Task: estimate the PET-OMAD-S (machine-learned potential) result for ordered CsGeCl1.5Br1.5 (P-4m2, no. 115).
Answer: lowest optical phonon frequency at Γ (imaginary shown as negative) -135.9 cm^-1

Task: estimate the DFT (PBEsol) result for Cr2FeCoO6 (R3, no. 146) (-1% biaxial strain in the (11-20) plane).
Answer: unit-cell parameter c 13.32 Å, theoretical density 5.668 g/cc, average nearest-neighbour interatomic distance 1.910 Å, minimum first-shell distance around Co 1.925 Å, longest Co–X distance (X = first-shell neighbor) 1.980 Å and strain perpendicular to the (11-20) plane 0.935 %

Task: estimate the HSE06@PBE result for PbBr2 (lead dibromide) (P4_2/mnm, no. 136) (-1% biaxial strain in the (001) plane).
Answer: calculated band gap 3.19 eV
Experiment gives unstrained PbBr2 (Pnma) a band gap of 4.1 eV (8 K, two-photon excitation spectroscopy).

Task: estimate the LAK result for ZnMn5Ir2 (Amm2, no. 38) (remark: doubtful: it includes the strain energy of another functional's geometry).
Answer: formation energy per atom 0.00 eV atom⁻¹

Task: estimate the DFT (PBEsol) result for GaB12C2 (R-3m, no. 166) (+1.2% uniaxial strain along [0001]).
Answer: strain energy per atom 1.431 meV/atom and uniaxial stress (+ tensile, − compressive) 5.295 GPa

Task: estimate the rSCAN result for InAlO3 (R3c, no. 161) (remark: doubtful: it includes the strain energy of another functional's geometry).
Answer: formation energy per atom -2.52 eV atom⁻¹

Task: estimate the AM05 result for Ru2IrNi (Pmm2, no. 25) (+0.5% uniaxial strain along [100]).
Answer: electronic density of states near the Fermi level (within about 0.2 eV) 1.190 states/eV per atom and average Fermi velocity 3.096 10⁵ m/s

Q: What does PBE+D3(BJ) give for gamma-indium monoselenide (+0.5% biaxial strain in the (0001) plane)?
A: The strain energy per atom is 0.332 meV/atom and the direction-averaged in-plane stress σip (positive for tension) is 0.373 GPa.

Task: estimate the DFT (PBEsol) result for ZrTi2CrC4 (C2/m, no. 12).
Answer: minimum first-shell distance around Ti 2.112 Å and longest Ti–X distance (X = first-shell neighbor) 2.213 Å

Task: estimate the LDA (VWN) result for PtCdS2 (P4/mmm, no. 123).
Answer: electronic density of states near the Fermi level (within about 0.2 eV) 0.326 states/eV per atom and average Fermi velocity 8.762 10⁵ m/s

Q: What does DFT (PBEsol) give for ordered ZnSe0.5S0.5 (P-4m2, no. 115)?
A: The volume is 20.8 Å3/atom.

Task: estimate the DFT (PBEsol) result for LaAgOSe (P3m1, no. 156) (on the lattice of LaAgOTe).
Answer: lowest optical phonon frequency at Γ (imaginary shown as negative) 49.45 cm^-1

Q: What does DFT (PBE) give for Zr6Co16Ga6Al (Fm-3m)?
A: The formation energy per atom is -0.42 eV atom⁻¹.

Task: estimate the vdW-DF result for rutile TiO2 (P42/mnm) (remark: without LO-TO splitting).
Answer: maximum zone-center phonon frequency (no LO-TO splitting) 763 cm^-1
In the lab, it shows a highest zone-centre phonon of 826 cm⁻¹ (rutile, B2g, highest Raman-active mode).

Task: estimate the DFT (PBEsol) result for InGa2Al3N6 (P3m1, no. 156) (-3% uniaxial strain along [0001], other dimensions held).
Answer: electron band mass 0.27 m_0

Q: What does PET-OMat-S (machine-learned potential) give for ordered NiPdSi1.5Ge0.5 (Pm, no. 6)?
A: The VRH shear modulus G is 51.80 GPa, the aggregate Young's modulus Y (VRH) is 138.5 GPa, the Voigt-Reuss-Hill Poisson ratio ν_VRH is 0.337, the polycrystalline longitudinal sound velocity is 5.413 km s⁻¹, the transverse acoustic velocity vT in polycrystalline form is 2.683 km s⁻¹ and the Debye characteristic temperature from elastic data is 371.5 K.

Task: estimate the SevenNet-l3i5 (machine-learned potential) result for VMnFe4 (P-6m2, no. 187).
Answer: volume 11.6 Å3/atom

Task: estimate the DFT (PBE) result for ordered K0.5Li0.5TaO3 (R3, no. 146).
Answer: electron band mass 0.93 m_0

Q: What does DFT (PBE) give for NiCO3 (R-3c) (spins ferromagnetic)?
A: The total magnetic moment per atom is 0.40 μ_B/atom.

Q: What does DFT (PBE) give for K2VNbO6 (Pm, no. 6) (remark: doubtful)?
A: The electron band mass is 0.61 m_0.

Q: What does DFT (PBEsol) give for S (sulphur) (P3_221, no. 154)?
A: The calculated lowest direct band-gap energy E_dir is 2.280 eV.

Task: estimate the DFT (PBEsol) result for GaAl2P3 (I-4m2, no. 119).
Answer: volume 20.4 Å3/atom

Task: estimate the rev-vdW-DF2 result for InBr (indium(I) bromide) (Cmcm, no. 63) (+1% uniaxial strain along [100]) (remark: without LO-TO splitting).
Answer: maximum zone-center phonon frequency (no LO-TO splitting) 96 cm^-1

Task: estimate the MACE-MPA-0 (machine-learned potential) result for CO2 (P42/mnm) (at 4 GPa).
Answer: enthalpy with the P41212 phase taken as zero 972.8 meV/atom

Task: estimate the r2SCAN+D3(BJ) result for In4SeS3 (P-3m1) (+2% biaxial strain in the (0001) plane).
Answer: volume 27.9 Å3/atom

Q: What does HSE06 hybrid DFT give for ordered MgZr0.5Ti0.5O3 (P4/mmm, no. 123) (at 5 GPa, started as P4/mmm)?
A: The calculated lowest direct band-gap energy E_dir is 2.510 eV.

Task: estimate the DFT (PBEsol) result for BaZn2Sn2 (P4/nmm) (-1% biaxial strain in the (001) plane).
Answer: strain energy per atom 0.786 meV/atom and direction-averaged in-plane stress σip (positive for tension) -0.365 GPa

Task: estimate the LAK result for In2YAlN4 (Cm, no. 8).
Answer: volume 15.2 Å3/atom

Q: What does DFT (PBE) give for Pd2Ge (P6_3/mmc, no. 194)?
A: The volume is 15.3 Å3/atom.

Task: estimate the DFT (PBEsol) result for BaAlSiH (P3m1) (+2% biaxial strain in the (10-10) plane).
Answer: lowest optical phonon frequency at Γ (imaginary shown as negative) 136.4 cm^-1

Task: estimate the DFT (PBEsol) result for TlGaTi2S6 (Pmm2) (+0.8% biaxial strain in the (001) plane) (remark: doubtful).
Answer: b 9.492 Å, unit-cell parameter c 4.946 Å, average nearest-neighbour interatomic distance 2.334 Å, minimum first-shell distance around Ti 2.133 Å and longest Ti–X distance (X = first-shell neighbor) 2.583 Å

Task: estimate the SevenNet-0 (machine-learned potential) result for ordered SrHf0.5Ti0.5O3 (P4/mmm, no. 123) (+2% uniaxial strain along [100]).
Answer: strain energy per atom 3.844 meV/atom and uniaxial stress (+ tensile, − compressive) 4.652 GPa